Simulation summary

Task: estimate the HSE06 result for Ta4Pb3O13 (R3m).
Answer: net spin moment 0.00 μB per atom

Task: estimate the r2SCAN+rVV10 result for Be2Ni3Y (P6/mmm).
Answer: net spin moment 0.00 μB per atom

Q: What does r2SCAN give for Heusler GaMnCo2 (Fm-3m)?
A: The net spin moment is 1.10 μB per atom.
As measured, it has a saturation moment per atom of 1.012 μB (L21 full Heusler (Cu2MnAl type), magnetometry).

Q: What does r2SCAN give for ordered Sr1.5Ca0.5SiS4 (P1)?
A: The net spin moment is 0.00 μB per atom.